Calculated properties

- Li3HTeO4 (No. 11), V_Te^{0} center, simulation box of 36 atoms: GW (G₀W₀@r2SCAN) computed widest gap near the Fermi level 4.503 eV, computed gap between filled and empty levels 4.503 eV
- hexagonal yttria (No. 164), P_O center (6-fold site), 1 of 18 replaced: HSE computed widest gap near the Fermi level 2.543 eV, computed gap between filled and empty levels 1.036 eV, net spin moment of the cell 1 μB; vs lab value: undoped Y2O3 (Ia-3): optical gap 5.61 eV (polycrystal, Tauc analysis of the UV absorption edge)
- Cu2CdGeTe4 (I-42m), Hf substituting for Cu, 1 in 8: HSE computed widest gap near the Fermi level 0.444 eV, computed gap between filled and empty levels 0.000 eV
- Sn2F3Cl (No. 198), S_Cl center, 1 of 4 replaced: GGA-PBEsol computed widest gap near the Fermi level 2.798 eV, computed gap between filled and empty levels 0.000 eV
- 2H-vanadium diselenide, O_i^{0} center, simulation box of 24 atoms: HSE06+D3(BJ) computed widest gap near the Fermi level 0.205 eV, computed gap between filled and empty levels 0.205 eV, net spin moment of the cell 6 μB, largest spin moment on one atom 1.334 μB
- RbNaAgSb (P21/m), neutral Ag-on-Sb antisite, 32-atom cell: PBEsol+D3 (remark: doubtful) computed widest gap near the Fermi level 0.298 eV
- ordered InP0.75As0.25 (No. 25), V_In^{0} center (next to 4 P), simulation box of 32 atoms: GGA-PBEsol (remark: doubtful: the moment doesn't fit the electron count, so bands are partly filled on this k-mesh) computed widest gap near the Fermi level 0.273 eV, computed gap between filled and empty levels 0.000 eV
- CaMn2I6 (No. 162), Te_I center, 1 of 18 replaced: HSE computed widest gap near the Fermi level 2.122 eV, net spin moment of the cell 29 μB, largest spin moment on one atom 4.555 μB
- HgZn5Se6 (P1), Cu substituting for Zn (site 1 of 5), 1 in 20: AK13 computed widest gap near the Fermi level 1.794 eV, computed gap between filled and empty levels 0.000 eV
- PtCl2Br2 (P-1), S substituting for Br, 1 in 14: HSE06+D3(BJ) computed widest gap near the Fermi level 1.531 eV, computed gap between filled and empty levels 1.531 eV, net spin moment of the cell 1 μB, largest spin moment on one atom 0.616 μB
- Rb2LiCoCl6 (No. 164), O_i^{0} center, simulation box of 30 atoms: HSE computed widest gap near the Fermi level 3.134 eV, computed gap between filled and empty levels 3.134 eV
- CaTiGeO5 (No. 15), Cl_O center (next to 1 Ge), 1 of 20 replaced: HSE computed widest gap near the Fermi level 2.884 eV, computed gap between filled and empty levels 1.696 eV, net spin moment of the cell 1 μB, largest spin moment on one atom 0.743 μB
- ordered ZnIn1.5Al0.5O4 (No. 166), O_i^{0} center, simulation box of 28 atoms: vdW-DF3-opt1 computed widest gap near the Fermi level 1.049 eV, computed gap between filled and empty levels 1.049 eV
- ZnGePAs (I212121), Sn substituting for Ge, 1 in 8: TM computed widest gap near the Fermi level 0.953 eV, computed gap between filled and empty levels 0.953 eV
- Mg2BiPO6 (Cmcm): GW (G₀W₀@r2SCAN) computed widest gap near the Fermi level 5.573 eV, computed gap between filled and empty levels 5.573 eV
- RbLiBr2 (P4/nmm), Se substituting for Br (6-fold site), 1 in 16: HSE (remark: doubtful: the cell's symmetry or starting geometry may have kept it from a lower structure) computed widest gap near the Fermi level 3.697 eV, computed gap between filled and empty levels 0.000 eV
- lithium aluminum molybdate (No. 2): r2SCAN0 computed widest gap near the Fermi level 6.397 eV, computed gap between filled and empty levels 6.397 eV
- ordered Cd0.2Zn0.8S0.2Se0.8 (No. 119): GGA-PBEsol computed widest gap near the Fermi level 1.080 eV, computed gap between filled and empty levels 1.080 eV
- CdZn2S3 (Cm), neutral Zn vacancy (site 4 of 4), 36-atom cell: DD-RSH-CAM computed widest gap near the Fermi level 2.459 eV, largest spin moment on one atom 0.313 μB
- Zr2TiSe6 (No. 164): r2SCAN+D3(BJ)-ATM computed widest gap near the Fermi level 0.259 eV, computed gap between filled and empty levels 0.259 eV
- Li2TlAlSe4 (I-4), neutral Al vacancy, 40-atom cell: HSE (remark: doubtful) computed widest gap near the Fermi level 0.994 eV
- Zn7S2Te5 (No. 160): HISS computed widest gap near the Fermi level 1.686 eV, computed gap between filled and empty levels 1.686 eV, shear modulus (Hill average) 28.38 GPa, Young's modulus (Hill average) 73.07 GPa, elastic constant C11 99.51 GPa, elastic constant C12 37.61 GPa
- ordered ZnS0.5Se0.375Te0.125 (No. 25), S_Se^{0} center (site 2 of 2), simulation box of 32 atoms: HSE computed widest gap near the Fermi level 1.917 eV, computed gap between filled and empty levels 1.917 eV
- SiTeI (No. 12): optPBE-vdW computed widest gap near the Fermi level 0.915 eV, computed gap between filled and empty levels 0.915 eV
- Zr2Pd2InSb (No. 122), Cu_Pd center, 1 of 8 replaced: HSE (remark: doubtful: the k-mesh, or the interpolation on it, may be too coarse) computed widest gap near the Fermi level 0.444 eV
- LiScTi2O6 (No. 26), Ti_Sc^{0} center, simulation box of 40 atoms: vdW-DF-cx computed widest gap near the Fermi level 2.975 eV, computed gap between filled and empty levels 0.154 eV
- Si3C (No. 146): B1WC computed widest gap near the Fermi level 1.395 eV, computed gap between filled and empty levels 1.395 eV
- Y2CI2 (No. 164), V_Y^{0} center, simulation box of 45 atoms: HSE06+D3(BJ) (remark: doubtful) computed widest gap near the Fermi level 0.617 eV
- ZrGe2Si3N8 (No. 9), Ge_i^{0} center, simulation box of 28 atoms: TASK computed widest gap near the Fermi level 2.328 eV, computed gap between filled and empty levels 1.082 eV
- chalcopyrite AgInS2 (I-42d): HSE computed widest gap near the Fermi level 1.497 eV, computed gap between filled and empty levels 1.497 eV; vs lab value: band gap 1.9 eV (chalcopyrite)
- BaThP2O8 (No. 15), V_O^{0} center (site 3 of 4), simulation box of 48 atoms: CAM-B3LYP computed widest gap near the Fermi level 8.461 eV, computed gap between filled and empty levels 8.461 eV
- chalcopyrite CuGaS2 (I-42d): HSE computed widest gap near the Fermi level 2.184 eV, computed gap between filled and empty levels 2.184 eV; vs lab value: band gap 2.4 eV (chalcopyrite, direct)